DFT results

When rhombohedral Al₄C₃ (R3̄m, rhombohedral) is calculated with HSE06, the calculated least direct gap is 2.89 eV and the calculated band gap with spin-orbit coupling is 2.16 eV. Experiment gives it a band gap of 2.3 eV (single crystal, optical absorption).
When orthorhombic NaAg₂(HF₂)F₂ (Fmm2, orthorhombic) is calculated with HSE06, the calculated least direct gap is 3.51 eV and the calculated band gap with spin-orbit coupling is 2.53 eV.
We ran r2SCAN+U+rVV10 on triclinic TlCu₂SnCl₈ (P1̄, triclinic) and found that its calculated least direct gap is 0.47 eV and its calculated band gap with spin-orbit coupling is 0.45 eV.
We ran HSE06 on triclinic C₂H₁₈CoN₂O₁₂S₂ (P1̄, triclinic) and found that its calculated least direct gap is 5.06 eV.
When TlSnVCl6 (P312) is calculated with HSE06, the calculated least direct gap is 1.76 eV and the calculated band gap with spin-orbit coupling is 1.72 eV.
We ran HSE06 on KErIn2I6 (R3) (remark: 4f levels left out) and found that its calculated least direct gap is 3.48 eV, its calculated band gap with spin-orbit coupling is 3.30 eV and its calculated least direct gap with spin-orbit coupling is 3.39 eV.
We ran HSE06 on tetragonal CaBeCl₄ (I4₁/amd, tetragonal) and found that its calculated least direct gap is 7.49 eV and its calculated band gap with spin-orbit coupling is 7.47 eV.
We ran GW (G0W0@r2SCAN) on Ag2CdSiSe2S2 (C2) and found that its calculated least direct gap is 1.96 eV, its quasiparticle weight at valence top is 0.77, its quasiparticle weight at conduction bottom is 0.80, its calculated band gap with spin-orbit coupling is 1.83 eV and its calculated least direct gap with spin-orbit coupling is 1.93 eV.